Calculated properties

crystal; space group; system; method; remark; result; lab value
lead cadmium tin selenide PbCdSn2Se4; P2/m, monoclinic; biaxially strained by +1.6% in the (001) plane; LDA; -; lowest optical phonon at the zone centre (negative if imaginary) 36.27 cm⁻¹; -
CsSrH2F; P4/mmm, tetragonal; biaxially strained by +3% in the (001) plane; r²SCAN+D3(BJ); -; "energy relative to the unstrained cell 6.117 meV/atom; mean in-plane stress, positive in tension 1.389 GPa"; -
CsC2O2; C2/m, monoclinic; ε_[010] = -2.4%, uniaxial; PBEsol; -; volume 19 Å³/atom; -
In6NP4As; R3, rhombohedral; biaxially strained by +2% in the (0001) plane; GFN1-xTB (tight binding); without LO-TO splitting; highest zone-center phonon 372 cm-1; -
Hg5Sn3Se8; R-3m; -; PET-OMat-S (machine-learned potential); -; lowest optical phonon at the zone centre (negative if imaginary) -27.27 cm⁻¹; -
CaGe2O5; P-1, triclinic; biaxially strained by +2% in the (100) plane; r²SCAN; -; volume 12 Å³/atom; unstrained CaGe2O5 (P-1): volume = 11.35 Å³/atom (diffraction)
zirconium niobium carbide ZrNb2C; Cmmm, orthorhombic; -; r²SCAN; -; "density 7.332 g/cm³; mean distance to the nearest neighbour 2.218 Å; lattice constant a 4.794 Å; lattice constant b 8.799 Å; lattice constant c 3.104 Å; mean distance from the Nb site to its 2 nearest neighbours 2.158 Å"; -
titanium ruthenium silicide Ti2RuSi2; C2/m, monoclinic; -; r²SCAN; -; "density 5.730 g/cm³; mean distance to the nearest neighbour 2.454 Å; mean distance from Ru to its 4 nearest neighbours 2.344 Å"; -
CsCl2; C2/m; -; PBEsol+D3(BJ); -; lowest optical phonon at the zone centre (negative if imaginary) 22.82 cm⁻¹; -
ScNbSe4; C2/m; -; MS-PBEl; -; hole mass (harmonic mean over directions) 0.766 m_e; -
lithium bismuth telluride LiBiTe2; R-3m, rhombohedral; -; PBEsol; doubtful; "mean electronic relative permittivity 17.45; long-wavelength refractive index (mean over directions) 4.178"; -
intermetallic InGaBi2; I-42d, tetragonal; -; PBEsol; -; formation energy 0.1 eV/atom; -
intermetallic Co3Ni; Pm-3m, cubic; -; PBEsol+DMFT; -; "largest lasting moment of a d shell in the paramagnet 0.945 μB; largest instantaneous moment of a d shell 1.659 μB; mass enhancement of the quasiparticles 2.576"; -
intermetallic VAuAl; P63/mmc, hexagonal; -; HSE12; not the ground state; calculated band gap 0.0 eV; -
intermetallic Pd4AuIn; P-1, triclinic; -; LAK; -; density of states within about 0.4 eV of the Fermi level 0.468 states/eV per atom; -
Zr2CN; P4mm, tetragonal; -; PBEsol; -; resistivity at 300 K 16 μΩ cm; -
In2Ga2AsSb3; Pmm2, orthorhombic; biaxially strained by -2% in the (100) plane; HSE06; -; calculated band gap 0.3 eV; -
copper silver gallium bromide CuAgGa2Br8; C2, monoclinic; -; r²SCAN; -; "highest zone-centre vibration of the computed cell 275.7 cm⁻¹; energy of mixing from CuGaBr4 and AgGaBr4 in the I-4 structure 2.092 meV/atom"; -
intermetallic ZrPd2Au; I4/mmm, tetragonal; -; EAM (force field); without LO-TO splitting; highest zone-center phonon 196 cm-1; -
intermetallic CdNi; R-3m, rhombohedral; -; PBEsol+DMFT; -; calculated band gap 0.0 eV; -
GeSi4; I-4m2, tetragonal; -; PET-OMAD-S (machine-learned potential); -; lowest optical phonon at the zone centre (negative if imaginary) 79.49 cm⁻¹; -
Yb6NbO12; R-3; on the lattice of Y6NbO12; optB88-vdW; -; density of states within about 0.4 eV of the Fermi level 0.632 states/eV per atom; -
CdZn2SeTe2; I-4m2, tetragonal; -; r²SCAN; -; formation energy -0.6 eV/atom; -
zirconium orthogermanate; Cmmm, orthorhombic; -; PBEsol on HSE06 bands + SOC; -; "electron mobility at 300 K (mean over directions) 198.1 cm²/(V s); electron mobility at 300 K (in the strained plane, on average) 236.1 cm²/(V s); electron mobility at 300 K (normal to the strained plane) 122.2 cm²/(V s)"; -
intermetallic WPt2Ni; I4/mmm, tetragonal; same cell size and shape as WRu2Ni; PET-OMat-S (machine-learned potential); without LO-TO splitting; highest zone-center phonon 239 cm-1; -
RuWO4; I41md; -; MACE-MPA-0 (machine-learned potential); -; volume 11 Å³/atom; -
cesium rubidium gold hydride CsRbAu2H6; I-4m2, tetragonal; -; SevenNet-0 (machine-learned potential); -; volume 15 Å³/atom; -
tantalum monoarsenide; Immm, orthorhombic; same cell size and shape as TaSi; MS2; -; calculated band gap 0.0 eV; -
In3AlAs2Sb2; P3m1, trigonal; ε_[0001] = -2%, uniaxial; GAM; -; "energy relative to the unstrained cell 3.323 meV/atom; uniaxial stress, positive in tension -1.597 GPa"; -
Ba2MgSeO6; Fm-3m, cubic; -; r²SCAN+D4; -; volume 13 Å³/atom; -
Y2ZrP3; I4/mmm; +1% biaxial strain in the (001) plane; PET-OMat-S (machine-learned potential); -; "energy relative to the unstrained cell 3.267 meV/atom; mean in-plane stress, positive in tension 2.424 GPa"; -
BaIn2S2Se2; Cccm, orthorhombic; -; r²SCAN; without LO-TO splitting; highest zone-center phonon 337 cm-1; -